First-principles data

formula & symmetry & system & theory & average volume per atom [Å3/atom] & measured \\
\hline
SrRh2Ge2 & No. 139 & - & r²SCAN+rVV10 & 18.9 & - \\
BaSn & No. 63 & - & LDA & 37.0 & volume 38.53 Å³/atom (diffraction) \\
wurtzite mercury selenide & - & - & PBE+D3 & 29.7 & HgSe (F-43m): volume 27.98 Å³/atom (diffraction) \\
CuIr & No. 123 & - & r²SCAN & 13.1 & - \\
Sr2ZnAs2 & No. 139 & - & r²SCAN & 32.0 & - \\
B2 cobalt aluminide & - & - & r²SCAN & 11.3 & - \\
ordered GaP0.5Sb0.5 & No. 122 & - & GGA-PBEsol & 23.9 & - \\
β-lead dioxide & No. 136 & - & PET-OMAD-S (machine-learned potential) & 14.3 & volume 13.87 Å³/atom (diffraction) \\
CaZn2Sb2 & No. 164 & -1% isotropic strain within the (0001) plane & GGA-PBEsol & 24.4 & unstrained CaZn2Sb2 (P-3m1): volume 25.50 Å³/atom (diffraction) \\
Y4BiAs3 & No. 221 & - & GGA-PBEsol & 25.5 & - \\
cubic perovskite CsCdF3 & Pm-3m & - & PET-OMat-S (machine-learned potential) & 19.0 & - \\
Nb (niobium) & - & under 4 GPa pressure & GGA-PBEsol & 17.1 & Nb (Im-3m) at ambient pressure: volume 18.07 Å³/atom (diffraction) \\
TaWSi4 & P4/mmm & - & PET-OMAD-S (machine-learned potential) & 13.9 & - \\
hcp cadmium & No. 194 & - & PET-OMAD-S (machine-learned potential) & 21.0 & volume 21.59 Å³/atom (diffraction) \\
fluorite-type platinum dialuminide & No. 225 & - & PBE+rVV10L & 17.4 & volume 17.20 Å³/atom (diffraction) \\
rocksalt strontium selenide & No. 225 & - & WC & 29.8 & volume 30.23 Å³/atom (diffraction) \\
InGaSbP3 & No. 156 & - & r²SCAN & 24.7 & - \\
KNa3Mg4Sb4 & No. 107 & - & GGA-PBEsol & 28.2 & - \\
alpha-hafnium & - & - & PET-OMat-S (machine-learned potential) & 22.4 & volume 22.35 Å³/atom (diffraction) \\
ScGaN2 & R-3m & - & GGA-PBE & 10.7 & - \\
GaAl2N3 & I4/mmm & -2.25% biaxial strain in the (100) plane & CHGNet 0.3.0 (machine-learned potential) & 8.7 & - \\
InP (indium phosphide) & - & -2% uniaxial deformation along [111] & LAK & 26.4 & unstrained InP (F-43m): volume 25.41 Å³/atom (diffraction) \\
rocksalt tin selenide & - & - & GGA-PBEsol & 26.2 & volume 27.27 Å³/atom (diffraction) \\
rutile tin dioxide & No. 136 & -2.4% isotropic strain within the (001) plane & rigid-ion Morse (force field) & 11.6 & unstrained SnO2 (P42/mnm): volume 11.92 Å³/atom (diffraction) \\